[HISS] Heusler FeCo2Ge (Fm-3m): calculated Eg = 0.0 eV
[DD-r2SCANH] 2H-SnS2 (P-3m1): calculated min. direct gap = 3.102 eV [expt.: smallest direct gap 2.88 eV (optical measurement)]
[PET-OMat-S (machine-learned potential)] Nb4Se3S (P-6m2), at 15 GPa: lowest zone-centre optic mode frequency (negative when imaginary) = 93.76 cm^-1
[DFT-PBEsol] RbCsBr4 (C2/m, No. 12) (remark: doubtful): hole effective mass (harmonic mean over directions) = 0.764 m_e
[DFT-r2SCAN] Rb2MnI4 (I4/mmm), -2.25% biaxial strain in the (001) plane: net magnetization = 0.0 Bohr magnetons per atom
[DFT-HSE06] NaNO3 (Pmmn): volume = 12 Å³ per atom [expt.: NaNO3 (R-3c): volume 12.48 Å³/atom (293 K, diffraction)]
[DFT-r2SCAN] SnSi7 (P-4m2, No. 115), +2.4% (001) biaxial strain: lowest zone-centre optic mode frequency (negative when imaginary) = 86.29 cm^-1, κl,avg (300 K) = 46.88 W/mK, phonon thermal conductivity perpendicular to the c-axis at room temperature = 57.59 W/mK, lattice thermal conductivity in the c direction at room temperature = 25.47 W/mK, κl,avg (300 K, no isotope scattering) = 51.20 W/mK
[r2SCAN+rVV10+SOC] CuTi2Ge (P4/mmm, No. 123), +1% (001) biaxial strain: DOS near EF (about ±0.2 eV) = 0.921 states/eV per atom, Fermi velocity averaged over the Fermi surface = 2.588 10⁵ m/s, strain energy Es = 1.235 meV per atom, mean in-plane stress (negative in compression) = 1.224 GPa
[DD-PBE0] MgCdBaTe3 (Cmcm, No. 63): calculated min. direct gap = 1.663 eV
[DFT-r2SCAN] AgNiIrBa (R3m, No. 160): enthalpy of formation = 0.0 eV per atom
[DFT-r2SCAN] ScK2SbTe3S (Pm, No. 6): volume = 32 Å³ per atom
[DFT-PBEsol] Rh3Zr2Si (R-3m, No. 166): enthalpy of formation = -0.9 eV per atom
[DFT (LDA)] TlInSeCl6 (I-4), -0.8% uniaxial strain along [001]: strain energy Es = 0.115 meV per atom, axial stress under uniaxial loading (tensile positive) = -0.217 GPa
[DFT (LDA)] Cu5Ag (P4/mmm, No. 123), uniaxially strained by -0.75% along [110] (remark: doubtful: the k-mesh, or the interpolation on it, may be too coarse): strain energy Es = 0.323 meV per atom, axial stress under uniaxial loading (tensile positive) = -0.433 GPa
[HSE06+D3(BJ)] TiTe3 (P21/m, No. 11), 4 GPa: DOS near EF (about ±0.2 eV) = 0.225 states/eV per atom
[DFT-PBEsol] Ti4CSb2N (P-3m1, No. 164): B0 = 155 GPa
[MACE-MPA-0 (machine-learned potential)] Ga3NAs2 (P3m1, No. 156), +2.4% (10-10) biaxial strain: volume = 20 Å³ per atom
[DFT-PBEsol] Al3CuIr4 (P4/mmm, No. 123): elastic stiffness constant C33 = 380.3 GPa, elastic stiffness constant C44 = 143.9 GPa, polycrystalline Poisson's ratio ν (Hill average) = 0.287, vL (polycrystal) = 5.375 km/s, shear sound speed (polycrystalline) = 2.937 km/s, Debye temperature (elastic) = 412.6 K
[DFT-PBEsol] CaSbO2Cl (P21/m) (remark: without LO-TO splitting): maximum zone-center phonon frequency (no LO-TO splitting) = 629 cm^-1
[MACE-MPA-0 (machine-learned potential)] Sn2Ir2Cd (P-3m1, No. 164): volume = 20 Å³ per atom
[SevenNet-0 (machine-learned potential)] BeCaSi2N4 (I-4, No. 82): enthalpy of formation = -1.0 eV per atom
[r2SCANh] ZnTe (P6422, No. 181), [0001], [1-100] shear strain component = +4.5%: calculated min. direct gap = 1.542 eV, strain energy Es = 5.301 meV per atom, shear stress τ = 1.457 GPa [expt.: unstrained ZnTe (sphalerite, F-43m): band gap 2.25 eV (at Γ)]
[DFT-HSE06] AlIn3As2Sb2 (Cmm2, No. 35), uniaxially strained by -0.5% along [010]: volume = 30 Å³ per atom
[DFT-PBEsol] Ga4Co3Mn (P4/mmm, No. 123), uniaxially strained by +2% along [001]: DOS near EF (about ±0.2 eV) = 0.419 states/eV per atom, spin polarisation near the Fermi level = -6.65 %, largest single-site spin moment (m_max) = 2.426 Bohr magnetons, strain energy Es = 1.050 meV per atom, axial stress under uniaxial loading (tensile positive) = 1.571 GPa
[PET-OMat-S (machine-learned potential)] CsKRb2Mg4Bi4 (I4mm): VRH shear modulus G = 10.15 GPa, Young's modulus E in the Hill approximation = 25.26 GPa, elastic stiffness constant C11 = 37.83 GPa, elastic stiffness constant C12 = 9.01 GPa, elastic stiffness constant C13 = 9.55 GPa, elastic stiffness constant C33 = 21.25 GPa
[r2SCAN-L] Cd2AsBr (I-42d, No. 122): hole effective mass (harmonic mean over directions) = 0.922 m_e
[BEEF-vdW] Zn3AuRh2 (Cmmm, No. 65): volume = 15 Å³ per atom
[DFT-HSE06] PbNiZr2 (P21/m, No. 11): DOS near EF (about ±0.2 eV) = 0.646 states/eV per atom
[BLYP] MnCs2Cl4Br2 (I4/mmm, No. 139): lowest zone-centre optic mode frequency (negative when imaginary) = 40.23 cm^-1
[MACE-MPA-0 (machine-learned potential)] Y2SbO2 (I4/mmm): volume = 20 Å³ per atom
[DFT-r2SCAN] gittinsite (ZrCaSi2O7): lowest zone-centre optic mode frequency (negative when imaginary) = 83.03 cm^-1, mean clamped-ion dielectric constant = 3.171, direction-averaged n(0) = 1.781 [expt.: refractive index 1.736 (gittinsite, at 589 nm)]
[HSE12] SnGeO2 (P4mm), -4.5% biaxial strain in the (001) plane: calculated min. direct gap = 2.989 eV